hcp copper in P63/mmc (+1.6% biaxial strain parallel to (0001), zero out-of-plane strain) was studied in DFT (PBEsol), where its lowest Γ-point phonon frequency excluding acoustic modes (imaginary reported as negative) equals 113.4 cm^-1. LaYSc2O6 in R32 was studied in DFT (PBE), where its harmonic average of the effective mass of holes over crystal directions equals 0.809 m₀. Within DFT (PBEsol), Ce2BeAs2Te in P-6m2 (under 1.5 GPa) (remark: doubtful) is found to have an electronic DOS in a window of about ±0.2 eV centered on the Fermi energy of 2.199 states/eV per atom and a degree of spin polarisation around E_F of 95.19 %. Measurements on unstrained CuTaN2 (R-3m) find a volume of 12.38 Å³/atom (293 K, diffraction). Within MACE-MPA-0 (machine-learned potential), delafossite-type copper tantalum nitride (biaxially strained by -1.2% in the (0001) plane) is found to have a mean atomic volume of 12.5 Å3/atom. Within PET-OMat-S (machine-learned potential), GaMnY in P4/nmm is found to have a bulk modulus K of 63 GPa. Within DFT-LDA, ordered Hf0.25Ti0.25Zr0.5O2 in P-42m (-3% uniaxial deformation along [001]) is found to have a mean atomic volume of 10.3 Å3/atom. WNbSe3Te in P3m1 (+2% biaxial strain parallel to (0001), zero out-of-plane strain) was studied in vdW-DF, where its electronic DOS in a window of about ±0.2 eV centered on the Fermi energy equals 0.543 states/eV per atom. Within DFT (PBE), Ga2Al3BN6 in P3m1 is found to have a mass density of 4.252 g/cc, an average nearest-neighbour interatomic distance of 1.829 Å, a unit-cell parameter a of 3.076 Å, a lattice constant c of 15.02 Å and a mean bond length between the Ga site and its 4 nearest neighbours of 1.931 Å.